Ga3SeS2 (space group Cmcm) by DFT-HSE06 -> computed minimum direct band gap 2.86 eV, computed energy gap including spin-orbit interaction 2.80 eV, density 3.81 g/cm3, decomposition energy (negative if stable) 2 meV per atom
Ta (space group #51) by DFT-r2SCAN -> atomic volume 18.1 Å³ per atom; vs experiment: Ta (P-421m): volume = 18.41 Å³/atom (diffraction)
MgMo9Zn7Al18Ge (42-1) surface (space group #1) by DFT-r2SCAN -> surface energy σ 1.75 J m⁻²
Zr2TaSi (110) surface (space group #86) by DFT-r2SCAN -> WF 3.09 eV
Ca2NiAl4Si2 (space group #139) by DFT-r2SCAN -> net magnetization 0.00 μB/atom
Na3Sc2V3O12 garnet by r²SCAN+U -> density 3.36 g/cm3, decomposition energy (negative if stable) -47 meV per atom
NaZn5S5I (space group #29) by r²SCANh -> computed minimum direct band gap 3.54 eV, density 3.98 g/cm3, decomposition energy (negative if stable) 35 meV per atom
Sr5As2O8 (space group #31) by DFT-HSE06 -> net magnetization 0.00 μB/atom